When InAs (F-43m) is measured, the volume is 27.79 Å³/atom (diffraction). PET-OMat-S (machine-learned potential) predicts that ZB indium monoarsenide has a cell volume per atom of 30 Å³ per atom.
In the lab, AlAs (F-43m) shows a volume of 22.67 Å³/atom (diffraction). PBEsol gives zinc-blende AlAs (F-43m) a cell volume per atom of 23 Å³ per atom.
PBEsol gives Al2Ga2SbAs3 (Cmm2) a cell volume per atom of 24 Å³ per atom.
PBEsol predicts that MoNi (P4/mmm) has a cell volume per atom of 13 Å³ per atom.
r2SCAN predicts that Tl2AlInSe4 (I-42m) has a cell volume per atom of 28 Å³ per atom.
MACE-MPA-0 (machine-learned potential) gives Na3TlTe3 (Pm-3m) a cell volume per atom of 37 Å³ per atom.
EAM (force field) predicts that CuAl4 (Immm) has a cell volume per atom of 14 Å³ per atom.
MACE-MPA-0 (machine-learned potential) gives BaSrPt10 (P6/mmm) a cell volume per atom of 20 Å³ per atom.
r2SCAN+rVV10 gives PbCdSSe (R3m) a cell volume per atom of 28 Å³ per atom.
As measured, TiN (Fm-3m) has a volume of 9.49 Å³/atom (diffraction). PBE gives osbornite (titanium(III) nitride) a cell volume per atom of 10 Å³ per atom.
Experimentally, Fe (Im-3m) has a volume of 11.78 Å³/atom (298 K, diffraction). PBEsol predicts that bcc elemental iron (Im-3m) has a cell volume per atom of 11 Å³ per atom.
PBE predicts that RhCu2 (I4/mmm) has a cell volume per atom of 13 Å³ per atom.